{"formula": "Ca2LaInS4", "sg": "P2/m", "xc": "r²SCAN", "G_Hill [GPa]": 25.91, "Young's modulus E in the Hill approximation [GPa]": 66.75, "VRH Poisson's ratio": 0.288, "longitudinal sound velocity vl (polycrystalline) [km/s]": 4.823, "transverse sound velocity vt of the polycrystalline aggregate [km/s]": 2.632, "ΘD (elastic) [K]": 296.4}
{"formula": "LaFeIrSi₂", "sg": "I4̄m2", "case": "(100) surface plane, 10.2 Å thick layer", "xc": "PBEsol", "net spin moment [μB per atom]": 0.17}
{"formula": "Rh₇Ga", "sg": "Fm3̄m", "case": "Sn_{Ga} center, 1 out of 4", "xc": "r²SCAN", "lattice constant a [Å]": 7.627, "mean dopant–neighbour distance over the 12 closest atoms [Å]": 2.739, "lattice volume change on a per-atom basis [%]": 1.169}
{"formula": "WSSe", "sg": "Pmma", "case": "Seᵢ⁰ center, 24 atoms/cell", "xc": "rev-vdW-DF2", "remark": "doubtful: the cells may differ in a second way, such as a distortion that only some of them made, so their differences needn't come from the stated change", "calculated maximum gap around the Fermi energy [eV]": 0.733, "calculated HOMO-LUMO energy gap ΔEHL [eV]": 0.733, "measured": "WSSe (P3m1): optical gap 1.84 eV (film, 1 layer, photoluminescence band centre)"}
{"formula": "V₂Al", "sg": "I4/mmm", "case": "Vac_{V}⁰ center, Al-rich limit, 27-atom supercell", "xc": "PBEsol", "ΔEf [eV]": 2.01}
{"formula": "orthorhombic silicon diselenide", "xc": "r²SCAN+D3(BJ)", "formation energy from the elements [eV/atom]": -0.49, "measured": "formation enthalpy -180 kJ/mol (298 K, thermochemical tables)"}
{"formula": "Ga₂AlAsTe₃", "sg": "Cm", "xc": "r²SCAN", "formation energy from the elements [eV/atom]": -0.44}
{"formula": "Cd4HgSeTe4", "sg": "I-4", "xc": "r²SCAN", "formation energy from the elements [eV/atom]": -0.52}
{"formula": "YHfCoAs₂", "sg": "P6₃mc", "case": "As_{Hf}⁰ center, 30 atoms/cell", "xc": "r²SCAN", "average displacement of first-nearest-neighbor atoms away from the defect site [Å]": 0.013, "largest host-atom relaxation distance [Å]": 0.111}
{"formula": "MnNi₅", "sg": "P6̄2m", "case": "(101̄0) surface plane, 11.1 Å thick layer", "xc": "HSE06", "remark": "doubtful: it includes the strain energy of another functional's geometry", "surface energy γ [J/m2]": 1.57}
{"formula": "Mg₂Cd₃S₃Se₂", "sg": "R3m", "case": "(112̄0) surface plane, 8.3 Å thick layer", "xc": "r²SCAN", "surface energy γ [J/m2]": 0.45}
{"formula": "BaSe₂S", "sg": "P4̄2₁m", "case": "(100) surface plane, 10.6 Å thick layer", "xc": "r²SCAN", "surface energy γ [J/m2]": 0.39}